Calculations on Ti3Sn2S3Se7 (P3m1) (in the Hf3Sn2S3Se7 lattice) with r2SCAN+rVV10 yield an average nearest-neighbor distance of 2.594 Å and an average of the 6 shortest interatomic distances from the Ti site of 2.553 Å. Calculations on GeSi5 (P-3m1) ([0001] axis strained uniaxially by -2%) with GFN1-xTB (tight binding) (remark: doubtful: the gap is so narrow that the bands may be inverted) yield a conduction-band effective mass of 0.34 m_e. Calculations on ScAlN2 (R-3m) with DFT-PBEsol yield a lowest ω_opt(Γ) (< 0 if imaginary) of 216.9 cm^-1. Calculations on Cd5Cu (Cmmm) with DFT-r2SCAN (remark: doubtful: the k-mesh, or the interpolation on it, may be too coarse) yield a density of states N(E) averaged over approximately EF ± 0.2 eV of 0.343 states/eV per atom. With DFT-r2SCAN, we obtain for BaHTeI (P63mc) an average volume per atom of 38.5 A^3/atom. Calculations on HfNbSnS6 (R3) with rVV10 yield an average volume per atom of 22.9 A^3/atom. Calculations on Pb2Sn2HgS5 (Cm) (Cm order with 62% unlike pairs) with mBEEF (remark: doubtful: it includes the strain energy of another functional's geometry) yield an E_rel (reference: Cm ordering, 14% unlike pairs) of -1.597 meV/atom. With rVV10, we obtain for C8H20AuF6N4P (C2/m) (at a pressure of 1 GPa) an average volume per atom of 8.6 A^3/atom. When C8H20AuF6N4P (C2/m) at ambient pressure is measured, the volume is 9.40 Å³/atom (90 K, diffraction). With DFT-PBEsol, we obtain for cupric molybdate (C2/c) a formation enthalpy of -1.53 eV per atom. Experiment gives CuMoO4 (P-1) a formation enthalpy of -225 kcal/mol (298 K). Calculations on Mg2ZnSe2Te (Cmc21) with LMBJ yield a hole effective mass (harmonic mean over directions) of 0.681 m_e. Calculations on Mg2CoCuO6 (R3) with DFT-HSE06 yield a highest spin magnetic moment among all atomic sites of 1.067 Bohr magnetons. Calculations on MgNa2SnSe4 (I-4) with PBEsol+SOC yield an average volume per atom of 28.7 A^3/atom. Calculations on Os4Au5 (I4/mmm) with r2SCAN+rVV10 yield a density of states N(E) averaged over approximately EF ± 0.2 eV of 0.771 states/eV per atom. With HSE06+D3(BJ), we obtain for 2H-niobium(IV) selenide (P63/mmc) (remark: doubtful: a label or description may not fit the structure that was computed) a K0 of 60 GPa. In experiments on NbSe2 (P63/mmc), the bulk modulus is 41 GPa. Calculations on La2SnBr2 (R-3m) with PET-OMat-S+D3(BJ) (machine-learned potential) yield a K0 of 22 GPa. Calculations on Cu4ZnSn (P-1) with SOGGA11 (remark: doubtful: it includes the strain energy of another functional's geometry) yield a formation enthalpy of 0.02 eV per atom.